Simulation summary

Mg4 Nb1 O1 S4 (space group Cm)
functional: DFT-HSE06
remark: doubtful: the cell and its end members may not have kept one structure
Mg4NbO5–Mg4NbS5 mixing energy (I4/m endmembers as reference): 89.24 meV/atom

Ga1 N3 Sc2 (space group Pmmn)
functional: DFT-PBEsol
remark: without LO-TO splitting
maximum zone-center phonon frequency (no LO-TO splitting): 650 1/cm

gallium antimonide (GaSb)
functional: PET-OMat-S (machine-learned potential)
Tr(κL)/3 at 300 K: 24.62 W/m·K
orientation-averaged phonon thermal conductivity at 300 K for isotopically pure material: 25.16 W/m·K
measured: thermal conductivity 0.32 W/(cm K) (zincblende, single crystal, 300 K)

Ag1 Ir1 Ru2 (space group Pmmm)
functional: optB88-vdW
E_form: 0.35 eV/atom

Co3 Ni5 (space group P2/m)
functional: DFT-PBEsol
E_form: 0.00 eV/atom

scandium niobate (ScNbO4) (space group C2/m), (001)-plane biaxial strain: +2.4%
functional: MACE-MPA-0 (machine-learned potential)
energy difference ΔE with respect to the unstrained lattice: 14.58 meV/atom
average in-plane normal stress (+ tensile, − compressive): 6.564 GPa

CrCo2GaC (space group P4/mmm)
functional: DFT-r2SCAN
unit-cell parameter a: 3.768 Å
c-axis length: 3.818 Å
crystallographic density Dx: 7.707 g/cm^3
nearest-neighbor distance averaged over all atoms: 2.045 Å
average distance between Co and its 2 nearest neighbours: 1.884 Å

As1 Sc2 Te1 (space group P6_3/mmc), (0001)-plane biaxial strain: -3%
functional: DFT-PBEsol
volume per atom: 21.2 Å³ per atom

gallium(III) oxide (Ga2O3) (space group R3m), (0001)-plane biaxial strain: -1%
functional: MACE-MPA-0 (machine-learned potential)
volume per atom: 10.4 Å³ per atom
measured: unstrained Ga2O3 (C2/m): volume 10.44 Å³/atom (273 K, diffraction)

Au4 Mo1 (space group R-3m)
functional: WC
calculated bandgap: 0.00 eV

LuAuTe2 (space group R-3m)
functional: DFT-PBEsol
electron band mass: 0.22 m_0

Mg2Sc2N2SO (space group I4/mmm)
functional: DFT-PBEsol
remark: doubtful: two programs disagree under PBEsol
mean high-frequency relative permittivity: 8.792
n_avg (long-wavelength limit, mean over directions): 2.965

Ruddlesden-Popper Sr3Fe2O6 (space group I4/mmm)
functional: MS0
remark: not the ground state
calculated bandgap: 0.00 eV

WTa2Mo3 (space group Cmm2)
functional: SOGGA
electronic DOS in a window of about ±0.2 eV centered on the Fermi energy: 0.540 states/eV per atom

C1 Mg1 Sc1 Sn1 Ti1 (space group Pmmm), uniaxially strained by +0.75% along [010]
functional: DFT-r2SCAN
unit-cell parameter a: 4.272 Å
length of lattice vector b: 4.391 Å
c-axis length: 4.508 Å
crystallographic density Dx: 4.867 g/cm^3
nearest-neighbor distance averaged over all atoms: 2.357 Å
minimum first-shell distance around Ti: 2.136 Å

Bi1 F8 Mg1 Sb1 (space group Cm)
functional: vdW-DF2
electron band mass: 1.82 m_0

Al1 As2 Ga3 P2 (space group R3m)
functional: DFT (LDA)
remark: doubtful: it includes the strain energy of another functional's geometry
E_form: -0.39 eV/atom

Pb1 Se1 Sn4 Te4 (space group I4mm)
functional: DFT-PBEsol
lowest optical-branch frequency at the BZ center (negative for an imaginary mode): -55.54 1/cm

Ca1 Pt1 Zn2 (space group P4/mmm)
functional: r2SCAN+SOC
E_form: -0.34 eV/atom

chalcopyrite ZnSnP2 (space group I-42d), +1.6% biaxial strain in the (100) plane
functional: PET-OMat-S+D3(BJ) (machine-learned potential)
volume per atom: 22.7 Å³ per atom

Mg4SSe3 (space group Cm)
functional: DFT-r2SCAN
lowest optical-branch frequency at the BZ center (negative for an imaginary mode): 63.45 1/cm

Ag2 In2 S3 Se1 (space group C2)
functional: DFT-HSE06
volume per atom: 25.6 Å³ per atom

Pt1 Se2 Te2 Zr1 (space group P3m1)
functional: rVV10
electronic DOS in a window of about ±0.2 eV centered on the Fermi energy: 0.236 states/eV per atom

calcium hexafluorozirconate (CaZrF6) (space group R-3)
functional: DFT (LDA)
remark: doubtful: the cells may differ in a second way, such as a distortion that only some of them made, so their differences needn't come from the stated change
volume per atom: 17.4 Å³ per atom

As2 In3 P1 (space group Imm2)
functional: DFT-PBEsol
shear modulus (VRH average): 28.04 GPa
Hill Young's modulus EH: 72.58 GPa
polycrystalline Poisson's ratio ν (Hill average): 0.294
HV (empirical estimate): 4.234 GPa
longitudinal wave speed cL in a polycrystal: 4.248 km s⁻¹
transverse sound velocity vt of the polycrystalline aggregate: 2.293 km s⁻¹

C3 Ge2 Si5 (space group Imm2)
functional: SevenNet-l3i5 (machine-learned potential)
E_form: 0.07 eV/atom

F6 Mg1 Zn2 (space group P-31m)
functional: DFT-r2SCAN
volume per atom: 11.1 Å³ per atom

Ag1 Ti2 Zr3 (space group P4/mmm)
functional: DFT-PBEsol
electronic DOS in a window of about ±0.4 eV centered on the Fermi energy: 1.116 states/eV per atom

Al1 In1 N4 Sc2 (space group P2/m)
functional: PET-OMAD-S (machine-learned potential)
remark: without LO-TO splitting
maximum zone-center phonon frequency (no LO-TO splitting): 671 1/cm

Au3 Pb1 Sr2 (space group R-3m)
functional: r2SCAN+rVV10
E_form: -0.56 eV/atom

tetraindium tritelluride (In4Te3) (space group R-3m)
functional: PET-MAD-S 1.6 (machine-learned potential)
volume per atom: 30.4 Å³ per atom
measured: In4Te3 (Pnnm): volume 31.62 Å³/atom (diffraction)

Al3 As4 In2 P1 (space group I-4m2), P = 6 GPa
functional: DFT-PBEsol
volume per atom: 22.5 Å³ per atom